Calculated properties

We ran r2SCAN on tetragonal ordered Zr₀.₅Hf₀.₅O₂ (space group P4/mmm) and found that its formation enthalpy is -3.71 eV atom⁻¹.

We ran MACE-MPA-0 (machine-learned potential) on monoclinic Li2 Ni1 O4 Zr1 (space group C2/m) and found that its bulk modulus K is 92 GPa.

When tetragonal Ga1 H4 Rb1 (space group I4̄m2) is calculated with PBEsol, the unit-cell parameter a is 6.656 angstrom, the cell length c is 4.362 angstrom, the density ρ is 2.737 g/cm^3, the average nearest-neighbor distance is 1.832 angstrom, the shortest H–neighbor distance in the first coordination shell is 1.629 angstrom and the longest H–X distance (X = first-shell neighbor) is 1.629 angstrom.

In the lab, MgTi2O5 (Cmcm) shows a band gap of 3.6 eV (298 K). When karrooite (MgTi2O5) (space group Cmcm) is calculated with r2SCAN, the calculated lowest direct band-gap energy E_dir is 3.341 eV.

When PbSnSeTe (space group P4/mmm) is calculated with PBE, the unit-cell parameter a is 4.482 angstrom, the cell length c is 6.303 angstrom, the density ρ is 6.984 g/cm^3, the average nearest-neighbor distance is 3.151 angstrom, the shortest Te–neighbor distance in the first coordination shell is 3.151 angstrom and the longest Te–X distance (X = first-shell neighbor) is 3.169 angstrom.

When trigonal ordered In₀.₂₅Ga₀.₁₂₅Al₀.₆₂₅N (space group P3m1) ((0001) in-plane biaxial strain of +1.6%, no out-of-plane cell relaxation) is calculated with PET-MAD-S 1.6 (machine-learned potential), the energy relative to the unstrained structure is 8.044 meV/atom and the average in-plane stress (σ_xx + σ_yy)/2 (tensile > 0) is 6.638 GPa.

Measurements on GeSe (Pnma) find a formation enthalpy of -0.26066 eV/atom (298.15 K). We ran LDA on GeSe (space group P63mc) (remark: doubtful: it includes the strain energy of another functional's geometry) and found that its formation enthalpy is -0.05 eV atom⁻¹.

We ran r2SCAN+rVV10 on monoclinic Bi1 Sb3 Se2 Te4 (space group Pm) (remark: doubtful: it includes the strain energy of another functional's geometry) and found that its formation enthalpy is -0.22 eV atom⁻¹.

When trigonal Re1 Se4 Te4 W3 (space group P3m1) is calculated with r2SCAN, the net spin moment is 0.08 μB/atom.

When hexagonal Ag1 Au4 Sn1 (space group P6̄m2) is calculated with PET-OMat-S (machine-learned potential) (remark: without LO-TO splitting), the highest Γ-point phonon frequency is 132 cm⁻¹.

When hexagonal I2 In1 P2 V1 (space group P6̄m2) is calculated with LDA, the DOS near E_F (about ±0.2 eV) is 0.458 states/eV per atom.

When monoclinic Hf1 O2 (space group C2/m) (-1.6% biaxial strain parallel to (100)) is calculated with r2SCAN, the longest O–X distance (X = first-shell neighbor) is 2.203 angstrom and the ε_⊥ (normal to the (100) plane) is 1.657 %.

When tetragonal Mg3 S2 Sn1 Te2 (space group P4/mmm) is calculated with r2SCAN, the formation enthalpy is -0.93 eV atom⁻¹.

When a two-dimensional (2D) nanosheet of ordered HfS₀.₅Se₁.₅ is calculated with PBE, the lowest zone-centre optic mode frequency (negative when imaginary) is 31.27 cm⁻¹.

When GeSc2Te4 (space group R3m) is calculated with rev-vdW-DF2, the formation enthalpy is -0.87 eV atom⁻¹.

We ran LAK on Sb2RuFeO6 (space group Pmm2) (remark: doubtful) and found that its DOS near E_F (about ±0.2 eV) is 0.315 states/eV per atom, its spin polarisation near the Fermi level is -75.65 % and its largest single-site spin moment (m_max) is 3.750 μB.

We ran PBEsol on rhombohedral Bi2 Pd2 Sr1 Zr1 (space group R3m) (uniaxial strain ε = -1% along [11̄00]) and found that its V/N is 24.8 A^3/atom.

We ran HSE06@PBE on NaLiTaNbO6 (space group R3) and found that its calculated VBM–CBM gap is 5.10 eV.

When trigonal Lu1 O3 Y1 (space group P3m1) (-3% biaxial strain parallel to (0001)) is calculated with LAK, the V/N is 13.1 A^3/atom.

Measurements on unstrained Li2S (Fm-3m) find a volume of 15.62 Å³/atom (diffraction). When antifluorite Li2S (space group Fm-3m) (+1.2% biaxial strain in the (110) plane) is calculated with r2SCAN, the V/N is 15.8 A^3/atom.

We ran PBE on tetragonal ordered Zr₁.₅Ti₁.₅InC (space group P4̄m2) and found that its DOS near E_F (about ±0.2 eV) is 0.659 states/eV per atom.

We ran MACE-MPA-0 (machine-learned potential) on rutile-type SiO₂ and found that its ΔE relative to P6422 is 193.6 meV/atom.

We ran rev-vdW-DF2 on orthorhombic O5 W1 Zr1 (space group Pmc2₁) and found that its V/N is 16.5 A^3/atom.

We ran PBE on PbSi2CGe2 (space group P3m1) and found that its density ρ is 6.150 g/cm^3, its average nearest-neighbor distance is 2.300 angstrom, its unit-cell parameter a is 3.252 angstrom, its cell length c is 12.40 angstrom and its mean Pb-site bond distance (CN = 10) is 3.261 angstrom.

We ran PBE on trigonal Hf1 N4 Ti2 W1 (space group P3m1) (at 4.5 GPa) and found that its calculated VBM–CBM gap is 0.00 eV.

In experiments on TiO2 (phase not stated) at ambient pressure, the refractive index is 2.71 and the size of the birefringence is 0.287 (single crystal). In experiments on TiO2 (rutile, P42/mnm) at ambient pressure, the electronic permittivity is 7.37 (weighted mean over directions). When cubic TiO₂ (space group Fm3̄m) (at 6 GPa) is calculated with PBEsol, the ε_∞ (isotropic average) is 9.976, the long-wavelength index of refraction (isotropic average) is 3.159 and the birefringence (n_e − n_o) is 0.000.

In the lab, RbAlO2 (Fd-3m) shows a = 7.91 Å (diffraction). When RbAlO2 (space group Fd-3m) is calculated with PBE, the unit-cell parameter a is 8.126 angstrom, the density ρ is 3.577 g/cm^3 and the average nearest-neighbor distance is 2.162 angstrom.

When rhombohedral Bi3 Se4 (space group R3̄m) (uniaxial strain ε = -0.8% along [11̄00]) is calculated with PBE+D3(BJ), the DOS near E_F (about ±0.2 eV) is 0.393 states/eV per atom and the axial stress under uniaxial loading (tensile positive) is 0.185 GPa.

When monoclinic Al1 As3 Ga2 (space group Cm) is calculated with MS2, the electron effective mass is 0.08 m_e.

We ran PBEsol on cubic Sb1 Sc1 (space group Fm3̄m) (at 16 GPa) and found that its DOS near E_F (about ±0.2 eV) is 0.179 states/eV per atom and its Fermi velocity averaged over the Fermi surface is 7.820 10⁵ m/s.

We ran EAM (force field) on tetragonal Ag1 Cu1 Ti2 (space group P4mm) (remark: doubtful: it relaxed to a cell whose proportions differ from the given one's by over 8%) and found that its modulus of rigidity (Hill average) is 28.42 GPa, its Young's modulus (Voigt–Reuss–Hill average) is 77.66 GPa, its elastic stiffness c11 is 106.0 GPa, its elastic stiffness c12 is 84.92 GPa, its elastic stiffness c13 is 97.30 GPa and its elastic stiffness c33 is 115.5 GPa.

When chalcopyrite CuGaSe2 (space group I-42d) (at 2 GPa) is calculated with PBE, the lowest zone-centre optic mode frequency (negative when imaginary) is 61.66 cm⁻¹.